DFT results

Li2ScTlS2Se2 in P1, no. 1, -0.75% uniaxial strain along [010]; r2SCAN+rVV10; computed band gap 1.90 eV
LaAuSO2 in P2_1, no. 4, -3.6% biaxial strain in the (001) plane, other dimensions held; DFT (PBEsol); lowest optical phonon at the zone centre (negative if imaginary) 36.22 cm⁻¹
LaPdIn3 in I4mm, no. 107; MACE-MPA-0 (machine-learned potential); volume 25.3 Å³ per atom
CsRb2TeF in P4/mmm, no. 123; DFT (r2SCAN) (remark: without LO-TO splitting); highest zone-center phonon 206 cm⁻¹
copper aluminate spinel; DFT (PBEsol); magnetic moment 0.14 μB per atom
ordered Al2S2Te0.5Se0.5 in Imm2, no. 44; DFT (r2SCAN); computed band gap 3.05 eV
ordered Zr0.25Ti0.75Si in Cm, no. 8; DFT (r2SCAN); shortest distance from Zr to its first shell of neighbours 2.621 Å; longest distance from Zr to its first shell of neighbours 2.875 Å
CaPtIn2 in Cmcm, no. 63; hybrid DFT (HSE06); computed band gap 0.00 eV; vs observed: band gap = 0 eV (metallic, no gap)
ordered Cs0.6Li0.4Br in Imm2, no. 44; DFT (r2SCAN); volume 34.3 Å³ per atom
ordered MgSe0.4S0.2Te0.4 in Cm, no. 8; MS0; volume 28.3 Å³ per atom
Rb2ThSnS4 in P2/m, no. 10; HISS+SOC; computed band gap 2.13 eV
Ga4B2As3Sb3 in P3m1, +1.5% biaxial strain in the (0001) plane, other dimensions held; N12; energy relative to the unstrained cell 4.390 meV/atom; mean in-plane stress, positive in tension 2.117 GPa